Calculated properties

Calculations on Ba1 Bi1 F1 Mg1 (P4/nmm) with r2SCAN+rVV10 (remark: without LO-TO splitting) yield a highest Γ-point phonon frequency of 274 cm-1.
Calculations on Ba3 Ge2 O8 Zn1 (P-3m1) with r2SCAN (remark: has imaginary modes; without LO-TO splitting) yield a highest Γ-point phonon frequency of 820 cm-1.
Calculations on Mn2 S6 Ti1 (P-3m1) with r2SCAN+rVV10 (remark: has imaginary modes; without LO-TO splitting) yield a highest Γ-point phonon frequency of 405 cm-1.
With r2SCAN, we obtain for As2 Ca1 Ga2 (P63/mmc) (remark: without LO-TO splitting) a highest Γ-point phonon frequency of 280 cm-1.
With r2SCAN, we obtain for AlB2-type ZrB2 (P6/mmm) (remark: without LO-TO splitting) a highest Γ-point phonon frequency of 776 cm-1.
Calculations on O5 U1 V1 (Pbcm) with r2SCAN+U (remark: without LO-TO splitting) yield a highest Γ-point phonon frequency of 998 cm-1.
Calculations on As3 Be2 P1 Si2 (C2) with r2SCAN (remark: without LO-TO splitting) yield a highest Γ-point phonon frequency of 569 cm-1.
With r2SCAN, we obtain for Ba6HfO8 (Fm-3m) (remark: without LO-TO splitting) a highest Γ-point phonon frequency of 555 cm-1.
Calculations on O8 Rb1 S2 Sc1 (P-3m1) with r2SCAN (remark: has imaginary modes; without LO-TO splitting) yield a highest Γ-point phonon frequency of 1297 cm-1.
With r2SCAN+rVV10, we obtain for F4 Ge1 Zn1 (C2/c) (remark: without LO-TO splitting) a highest Γ-point phonon frequency of 555 cm-1.
Calculations on Al1 Fe1 O4 Sr1 (I-4) with r2SCAN+U (remark: without LO-TO splitting) yield a highest Γ-point phonon frequency of 788 cm-1.
Calculations on F4 In1 V1 (C2/c) with r2SCAN+U (remark: without LO-TO splitting) yield a highest Γ-point phonon frequency of 587 cm-1.
Calculations on AgNiCoF6 (C2/c) with r2SCAN+U (remark: without LO-TO splitting) yield a highest Γ-point phonon frequency of 485 cm-1.
Calculations on C16H6O10Ti2 (I4122) with r2SCAN+rVV10 (remark: without LO-TO splitting) yield a highest Γ-point phonon frequency of 3209 cm-1.
Calculations on In3WO7 (P1) with r2SCAN+U (remark: has imaginary modes; without LO-TO splitting) yield a highest Γ-point phonon frequency of 906 cm-1.
With r2SCAN+rVV10, we obtain for Bi2 In2 Te5 (P-3m1) (remark: without LO-TO splitting) a highest Γ-point phonon frequency of 149 cm-1.
With r2SCAN, we obtain for ZrFe4P2 (P42/mnm) (remark: without LO-TO splitting) a highest Γ-point phonon frequency of 412 cm-1.
With r2SCAN+U, we obtain for manganese(III) fluoride (Pbam) (remark: has imaginary modes; without LO-TO splitting) a highest Γ-point phonon frequency of 592 cm-1.
With r2SCAN, we obtain for Ge4 Li4 Sm3 (Immm) (remark: without LO-TO splitting) a highest Γ-point phonon frequency of 458 cm-1.
In experiments on GeSb2Te4 (alloy, R-3m), the highest zone-centre phonon is 172.5 cm⁻¹ (film, Raman scattering at 633 nm). With r2SCAN+rVV10, we obtain for GST124 (R3m) (remark: without LO-TO splitting) a highest Γ-point phonon frequency of 183 cm-1.
Calculations on Ge2 Mn3 Sn1 (P6/mmm) with r2SCAN (remark: without LO-TO splitting) yield a highest Γ-point phonon frequency of 291 cm-1.
With r2SCAN+U, we obtain for manganese(IV) carbonate (P21/c) (remark: without LO-TO splitting) a highest Γ-point phonon frequency of 1554 cm-1.
Calculations on Co3 Fe1 La4 O12 (P-1) with r2SCAN+U (remark: without LO-TO splitting) yield a highest Γ-point phonon frequency of 680 cm-1.
With r2SCAN+U, we obtain for GeVO(PO4) (P-1) (remark: without LO-TO splitting) a highest Γ-point phonon frequency of 1084 cm-1.